PBEsol gives Mo2WSi6 [C222] a unit-cell parameter a of 4.579 Å, a unit cell dimension b of 7.925 Å and a lattice parameter c of 6.581 Å.
revPBE gives MoW2Si6(001) [Fmmm] (6.8 Å film) an E_vac − EF of 4.38 eV.
PBEsol+D3(BJ) predicts that Sn substituting for P in wurtzite GaP [P63mc] (1 in 18) has a calculated max. energy gap near EF of 0.905 eV and a calculated E_LUMO − E_HOMO of 0.000 eV. When GaP (P63mc) is measured, the band gap is 2.19 eV (nanostructure, film, 10 K, photoluminescence excitation).
PBEsol predicts that AlScN2 [Cm] has an atomic volume of 11.8 Å³ per atom.
PBEsol gives Al3InSc4N8 [P2/m] a directionally averaged hole effective mass (harmonic mean) of 0.329 mₑ, a modulus of rigidity (Hill average) of 156.3 GPa and a polycrystalline Young's modulus (Hill) of 377.1 GPa.
RPBE predicts that a nitrogen atom occupying an oxygen lattice site (NO) (site 4 of 4) in PbGe2SiO8 [C2] (12.5% N) has a net spin magnetization integrated over the cell of 1 μ_B and a largest on-site spin moment of 0.633 μ_B.
optB86b-vdW gives TlMgLi2(110) [Fm-3m] (4.7 Å film) a DOS near EF (about ±0.2 eV) of 0.490 states/eV per atom.
HSE06@PBE predicts that monoclinic ZrO2(001) (7.8 Å film) has an E_vac − E_CBM of 2.58 eV. As measured, ZrO2 (phase not stated) has an electron affinity of 2.5 eV.
LDA predicts that the neutral silicon vacancy (VSi) (site 2 of 6) in Si6Ge5Sn [P3m1] (36-atom cell) (remark: doubtful) has a net spin magnetization integrated over the cell of 0.190 μ_B and a largest on-site spin moment of 0.028 μ_B.
PET-OMat-S+D3(BJ) (machine-learned potential) gives a two-dimensional (2D) nanosheet of Sn3S5Se [R3] (1 layer) an E_f of -0.44 eV/atom.
PW91 gives a bismuth atom occupying a cadmium lattice site (BiCd) (site 2 of 2) in GaAlCdS4 [P2] (1 in 4) (remark: doubtful) a net spin magnetization integrated over the cell of 0.175 μ_B and a largest on-site spin moment of 0.043 μ_B.
PBEsol gives Sn2GeSi [P-4m2] a unit-cell parameter a of 4.279 Å and a lattice parameter c of 6.059 Å.